- rhombohedral TaNbC2 (R-3m): PBEsol calculated bandgap energy 0.00 eV
- tetragonal In3As2Sb (I-4m2): LDA (remark: without LO-TO splitting) highest-frequency Γ mode without LO–TO splitting 211 cm^-1
- rhombohedral Al2CTe (R3m): rev-vdW-DF2 bulk modulus B0 65 GPa
- NiAs-type CrSb, +1% axial strain in the [11-20] direction: r2SCAN density of electronic states g(E) within roughly 0.2 eV on either side of the Fermi level 0.420 states/eV per atom, average band velocity magnitude at EF 5.044 10⁵ m/s, spin polarisation of the electronic states near the Fermi level 71.03 %, maximum local spin moment 3.346 Bohr magnetons; vs experiment: unstrained CrSb (P63/mmc): ordered moment = 2.7 μB (for Cr, 298 K, neutron diffraction)
- hexagonal Ge3C (P63mc): rSCAN (remark: doubtful: it includes the strain energy of another functional's geometry) ΔEf 0.58 eV atom⁻¹
- monoclinic ZnCdMgO3 (Cm), ε = +3% along [001], all other strain components zero: LDA strain energy Es 5.310 meV/atom, uniaxial stress (tension positive) 4.363 GPa
- monoclinic GeSi2N4 (Pm), +1.6% axial strain in the [100] direction: PBEsol atomic volume 11.2 A^3/atom
- cubic BaTiO3 (Pm-3m): PBEsol atomic volume 12.6 A^3/atom; vs experiment: volume = 13.14 Å³/atom (298 K, diffraction)
- wurtzite InSb (P63mc), -1% (0001) biaxial strain: PET-OMAD-S (machine-learned potential) strain energy Es 1.772 meV/atom, half-trace of the in-plane stress tensor (compression negative) -0.809 GPa
- Pb3Se2Te (C2/m): GFN1-xTB (tight binding) atomic volume 27.3 A^3/atom
- HfTiPt2S8 (C2/m), on the lattice of HfTiSn2S8: HSE06 calculated bandgap energy 1.18 eV
- EuCu (Pm-3m): PBE (remark: doubtful) density of electronic states g(E) within roughly 0.2 eV on either side of the Fermi level 1.460 states/eV per atom, spin polarisation of the electronic states near the Fermi level 48.49 %
- monoclinic Sc7YN8 (P2/m), -4.5% (001) biaxial strain: PBEsol atomic volume 10.7 A^3/atom
- orthorhombic NaC8 (Fddd): PBE (remark: doubtful) density of electronic states g(E) within roughly 0.4 eV on either side of the Fermi level 0.187 states/eV per atom
- rhombohedral SnSi3 (R3m), -3% axial strain in the [0001] direction: RPBE strain energy Es 9.890 meV/atom, uniaxial stress (tension positive) -4.223 GPa
- trigonal Pb3Ag2 (P-3m1), in the Ag2Sn3 lattice: PBEsol density of electronic states g(E) within roughly 0.2 eV on either side of the Fermi level 0.421 states/eV per atom